ordered Sn₀.₅Ge₀.₅S₀.₂₅Te₀.₇₅ (space group R3m) | HSE06 | theoretical minimum direct energy gap: 0.823 eV
KLiMgS₂ (space group I4̄m2) | LDA | mean atomic volume: 20.6 Å3/atom
CaRuRhP₂ (space group I4̄m2) | SevenNet-l3i5 (machine-learned potential) | heat of formation: -0.98 eV atom⁻¹
Mg₂Zr₂Zn (space group I4/mmm) | MACE-MPA-0 (machine-learned potential) | K0: 60 GPa
LuO (space group P6₃/mmc), on the lattice of ScO | r²SCAN (remark: doubtful) | avg. Fermi velocity vF: 4.210 10⁵ m/s
Cs₃TeO₃F₃ (space group R3) | PBEsol | G_VRH: 10.51 GPa | E_Hill: 28.33 GPa | C11: 45.38 GPa | C12: 26.46 GPa | C13: 25.78 GPa
AlB2N2P (space group I-4m2) | r²SCAN | theoretical energy band gap: 1.43 eV
KC2N2Br (space group C2/m) | r²SCAN | heat of formation: 0.00 eV atom⁻¹
K₂NaNbSe₄ (space group I4̄2m) | HISS | theoretical minimum direct energy gap: 2.719 eV | harmonic mean of the directional hole effective masses: 0.854 mₑ
SrMg₅Bi₄ (space group P3̄m1) | LDA (remark: doubtful: the gap is so narrow that the bands may be crossed or inverted) | theoretical minimum direct energy gap: 0.188 eV
Ti₂RuCu (space group P4/mmm) | LDA (VWN)+SOC | theoretical energy band gap: 0.00 eV
RbLi₂ScP₂ (space group P3̄m1) | r²SCAN | heat of formation: -0.96 eV atom⁻¹
MgBeGe₂As₃P (space group P1) | PBEsol | K0: 68 GPa
CaY2Ru (space group P4/mmm) | MS-B86bl | heat of formation: -0.18 eV atom⁻¹
Ge5Sn (space group I-4m2) | r²SCAN+D3(BJ) | mean density of states in a window of roughly ±0.2 eV centred on EF: 0.013 states/eV per atom
P2Se (space group P21/m), +0.75% biaxial strain in the (001) plane | LDA | total energy per atom referenced to zero strain: 0.820 meV per atom | average in-plane stress (tensile positive): 1.046 GPa
MgCu2SiSe4 (space group I-42m) | HISS | harmonic mean of the directional hole effective masses: 0.461 mₑ | G_VRH: 27.08 GPa | E_Hill: 71.28 GPa | C11: 91.15 GPa | C12: 56.23 GPa | C13: 51.88 GPa
L12 FePt₃ | MEAM (force field) (remark: not the ground state; without LO-TO splitting) | highest Γ-point phonon frequency: 214 cm-1
rhombohedral BiFeO3 (space group R3c), -2% biaxial strain in the (0001) plane | LDA+U | magnetization M: 0.00 μB/atom [measured: BiFeO3 (perovskite): saturation moment per atom = 0.01 μB (in a saturating field, 5 K, weak ferromagnetism of canted antiferromagnet, epitaxial film, SQUID magnetometry)]
C54 TiSi₂, -1.2% uniaxial strain along [001] | PBEsol | mean atomic volume: 13.7 Å3/atom [measured: unstrained TiSi2 (Fddd): volume = 14.14 Å³/atom (diffraction)]
Ga₃SbNAs₃ (space group Pmm2), on the lattice of Ga3AlNAs3 | HSE06 | mean density of states in a window of roughly ±0.2 eV centred on EF: 0.298 states/eV per atom
RuAgGaAl (space group F4̄3m) | PBEsol | heat of formation: -0.17 eV atom⁻¹
Zn₃Al (space group C2/m), +2% biaxial strain in the (010) plane, other dimensions held | PBEsol | lowest optical phonon frequency at Γ (imaginary shown as negative): 73.86 cm-1
ScTiO (space group P4/nmm) | SevenNet-0 (machine-learned potential) | G_VRH: 35.57 GPa | E_Hill: 100.9 GPa | C11: 247.7 GPa | C12: 196.1 GPa | C13: 182.8 GPa | C33: 232.5 GPa
LaAlCO (space group P6₃mc) | PBEsol | static k value: 21.8
SnTi₂O (space group Cmmm) | HSE06 (remark: without LO-TO splitting) | highest Γ-point phonon frequency: 523 cm-1
ReMn₂Ga (space group Fm3̄m) | HSE06 (remark: doubtful: the cells may be in different spin or electronic states, so their differences needn't come from the stated change) | heat of formation: 0.79 eV atom⁻¹
CoNiAg (space group I4mm) | HSE06 (remark: doubtful: the cell isn't fully relaxed) | magnetization M: 0.97 μB/atom
Sc2CF2 (space group P-3m1) | r²SCAN+D3(BJ) (remark: doubtful) | harmonic mean of the directional hole effective masses: 1.082 mₑ
ordered CaGe₂As₀.₅P₁.₅ (space group Pm) | rev-vdW-DF2 | mean atomic volume: 21.9 Å3/atom
ordered InI₀.₅Cl₀.₅Br₂ (space group P1) | HSE06+D3 | theoretical energy band gap: 3.45 eV
KIrTe2 (space group P-3m1) | optB88-vdW | lowest optical phonon frequency at Γ (imaginary shown as negative): 100.2 cm-1